crystal	symmetry	system	theory	remark	top optical phonon [cm⁻¹]	experiment
wolframite-type MgWO4	P2/c	+0.8% biaxial strain in the (100) plane	DFT-PBEsol	without LO-TO splitting	898	unstrained MgWO4 (P2/c): highest zone-centre phonon 917 cm⁻¹ (Raman spectroscopy)
LuPrSn6	P4/mmm	-	SevenNet-0 (machine-learned potential)	without LO-TO splitting	80	-
Pb3SSe2	P-3m1	-	CHGNet 0.3.0 (machine-learned potential)	without LO-TO splitting	133	-
MgCd2ZnS4	P3m1	+0.5% biaxial strain in the (0001) plane	DFT-PBEsol	without LO-TO splitting	371	-
spinel cadmium gallium oxide	Fd-3m	-1% isotropic strain within the (001) plane	DFT-PBEsol	without LO-TO splitting	698	-
CdZn2S3	P3m1	-	DFT-PBE	without LO-TO splitting	324	-
1T-platinum(IV) selenide	P-3m1	-	optB88-vdW	doubtful: it relaxed to a cell whose proportions differ from the given one's by over 8%; without LO-TO splitting	216	-
Y3InC	Pm-3m	+2.4% biaxial strain in the (110) plane, other dimensions held	DFT-PBEsol	without LO-TO splitting	316	-
PtNiCu2	R-3m	-	MACE-MPA-0 (machine-learned potential)	without LO-TO splitting	253	-
TiCrC2	R-3m	-	DFT-PBEsol	without LO-TO splitting	734	-
KNaSe	F-43m	-	SCAN	without LO-TO splitting	155	-
CuGaSTe	R3m	-	PET-MAD-S 1.6 (machine-learned potential)	without LO-TO splitting	380	-